trigonal KCoSbF₆ (P3) was studied in r2SCAN+U, where its volume equals 14.9 Å³/atom. orthorhombic Pt₅Cu₆Zn (Immm) was studied in r²SCAN, where its volume equals 13.3 Å³/atom. RbSrGaF6 (P312) was studied in r²SCAN, where its volume equals 19.0 Å³/atom. orthorhombic Ba₆Ag₂Al (Immm) was studied in r²SCAN, where its volume equals 43.8 Å³/atom. monoclinic YPuO₅ (C2/c) was studied in r²SCAN, where its volume equals 15.2 Å³/atom. Within r²SCAN, Ba4Bi3ScO12 (Im-3m) is found to have a volume of 15.7 Å³/atom. Within r²SCAN, tetragonal La₂Ir₃AgGa₄ (P-4m2) is found to have a volume of 19.4 Å³/atom. Within r²SCAN, Ti2PtGa (P4/mmm) is found to have a volume of 15.5 Å³/atom. Within r²SCAN, cubic Ca₁₂Cu₆Ga (Im-3) is found to have a volume of 28.0 Å³/atom. trigonal KNiFeF₆ (P312) was studied in r2SCAN+U, where its volume equals 15.3 Å³/atom. Measurements on C6H12CuN6O10 (P-1) find a volume of 9.22 Å³/atom (120 K, diffraction). triclinic C₆H₁₂CuN₆O₁₀ (P-1) was studied in r2SCAN+U+rVV10, where its volume equals 8.9 Å³/atom. Within r2SCAN+U, BaNi(SeO3)2 (C2/c) is found to have a volume of 16.1 Å³/atom.